formula & space group & system & method & remark & result & measured \\
\hline
GeHfO4 & P21/m & -1.5% uniaxial strain along [100] & SevenNet-l3i5 (machine-learned potential) & doubtful & elastic strain energy 0.896 meV atom⁻¹; uniaxial tensile stress (negative in compression) -0.932 GPa & - \\
Rh1 Ru5 & No. 25 & ε_[100] = +4.5%, uniaxial & DFT (PBE) & - & V/N 14.1 Å^3/atom & - \\
Cd1 N1 Sb1 Si1 & No. 156 & - & DFT (PBE) & without LO-TO splitting & ω$_{max}$(Γ) 836 cm⁻¹ & - \\
NbZr2Mo3N6 & P3m1 & - & rVV10 & - & density of states within about 0.4 eV of the Fermi energy 0.584 states/eV per atom; spin polarization ratio near the Fermi energy 1.05 % & - \\
Ca2 Ir1 Ni1 O6 & No. 14 & - & r2SCAN meta-GGA & - & maximum local spin moment 1.590 Bohr magnetons & - \\
Hf2 P2 S1 & No. 164 & - & PET-OMat-S+D3(BJ) (machine-learned potential) & - & wavenumber of the lowest-lying optical phonon at the Brillouin zone centre (negative if imaginary) 45.37 cm⁻¹ & - \\
Cl7 I1 Sr4 & No. 6 & - & DFT-LDA & - & isotropic shear modulus μ (Hill approximation) 16.81 GPa; VRH Young's modulus 44.93 GPa; Poisson's ratio (Hill) 0.336; longitudinal wave speed c$_{L}$ in a polycrystal 4.102 km/s; transverse acoustic velocity v$_{T}$ in polycrystalline form 2.038 km/s & - \\
Cu1 Ga1 Se1 Te1 & No. 24 & - & DFT (PBEsol) & doubtful: the gap is so narrow that the bands may be crossed or inverted & theoretical direct gap E$_{g}$,dir 0.113 eV & Cu1 Ga1 Se1 Te1 (I-42d): band gap = 1.5 eV (film, optical transmittance and reflectance) \\